We ran HSE06 hybrid DFT on PtPdAgGa (P4mm) and found that its volume is 15.4 Å³/atom.
When GaAu2S3 (Cc, #9) is calculated with GGA-PBEsol, the volume is 20.9 Å³/atom.
We ran r2SCAN meta-GGA on RuSr3Se6 (R-3c, #167) and found that its volume is 25.5 Å³/atom.
We ran CHGNet 0.3.0 (machine-learned potential) on Zn3Cd3SeTe5 (P2/m, #10) (pressurized to 4.5 GPa) and found that its volume is 23.9 Å³/atom.
We ran DFT-LDA on PtCoO2 (R-3m) and found that its volume is 9.8 Å³/atom.
When Sn2Se (P6_3/mmc, #194) is calculated with optPBE-vdW, the volume is 27.9 Å³/atom.
We ran r2SCAN meta-GGA on ZnPd3Y2Si4 (P-4m2, #115) (under biaxial strain of +2% in the (001) plane) and found that its volume is 17.3 Å³/atom.
We ran GGA-PBEsol on CuClI (P1) (P1 order with 62% unlike pairs) and found that its volume is 27.0 Å³/atom.
We ran optB88-vdW on ZrW2S5Te (P3m1, #156) and found that its volume is 20.9 Å³/atom.
When SnNi4U (F-43m, #216) is calculated with MACE-MPA-0 (machine-learned potential), the volume is 14.7 Å³/atom.
When Cu6Ge (R-3m) is calculated with GGA-PBEsol, the volume is 11.9 Å³/atom.
When Ga2Al6P6BiSb (Cm, #8) is calculated with r2SCAN meta-GGA, the volume is 22.7 Å³/atom.
When MgHg3S4 (R3m) is calculated with HSE06 hybrid DFT, the volume is 25.2 Å³/atom.
When CsPbBr3 (Cmcm) is calculated with GGA-PBEsol, the volume is 37.1 Å³/atom. In experiments on CsPbBr3 (Pnma), the volume is 39.83 Å³/atom (diffraction).
We ran GGA-PBEsol on ordered MnP0.25As0.75 (Pm, #6) (+2.4% [001] uniaxial strain) and found that its volume is 13.1 Å³/atom.
We ran EAM (force field) on PtCu5Al4 (P3m1) and found that its volume is 14.0 Å³/atom.
We ran GGA-PBEsol on In2Al4As3Bi3 (P3m1, #156) and found that its volume is 29.0 Å³/atom.
We ran HSE06 hybrid DFT on ZnCuNiSr (R3m, #160) and found that its volume is 20.4 Å³/atom.
When UCdO4 (Cmmm) (+1.6% uniaxial strain along [001]) is calculated with GGA-PBEsol, the volume is 14.1 Å³/atom. When unstrained UCdO4 (Cmmm) is measured, the volume is 14.09 Å³/atom (diffraction).
We ran r2SCAN meta-GGA on CuRuW (I4mm, #107) (under biaxial strain of +2% in the (110) plane) and found that its volume is 14.1 Å³/atom.
We ran r2SCAN meta-GGA on ZnBeSiGeAs4 (P1, #1) and found that its volume is 20.7 Å³/atom.
When MnTiO3 (R3c, #161) is calculated with GGA-PBEsol, the volume is 10.5 Å³/atom. When MnTiO3 (R-3) is measured, the volume is 10.89 Å³/atom (diffraction).
We ran r2SCAN meta-GGA on SnCd2Pb2S5 (I4mm, #107) (under biaxial strain of +1% in the (110) plane) and found that its volume is 24.6 Å³/atom.
We ran r2SCAN meta-GGA on CdCrO6I (P312, #149) and found that its volume is 12.2 Å³/atom.